| crystal | space group | case | functional | calculated band-gap energy [eV] | measured |
|---|---|---|---|---|---|
| CaSnO3 | Cmcm | -2% uniaxial strain along [100] | GW (G0W0@PBEsol) | 4.48 | unstrained CaSnO3 (Pnma): band gap = 4.6 eV (powder, diffuse reflectance) |